r2SCAN+U and HSE06 gives NaMnF3 (sodium trifluoromanganate) (Pnma) an electronic permittivity of 2.11, a refractive index of 1.45, a birefringence of 0.002, a reflectance below the gap of 0.034, an electronic polarisability of 4.08 Å³ per formula unit and a highest polar longitudinal frequency of 501 cm-1. In experiments on it, the refractive index is 1.425 (powder, at 589 nm, grain immersion in white light). r2SCAN+U and HSE06 predicts that Sr7Mn4O13 (P21/c) has an electronic permittivity of 4.01, an ionic permittivity of 10.7, a refractive index of 2.00, a birefringence of 0.115, a reflectance below the gap of 0.111 and an electronic polarisability of 40.4 Å³ per formula unit.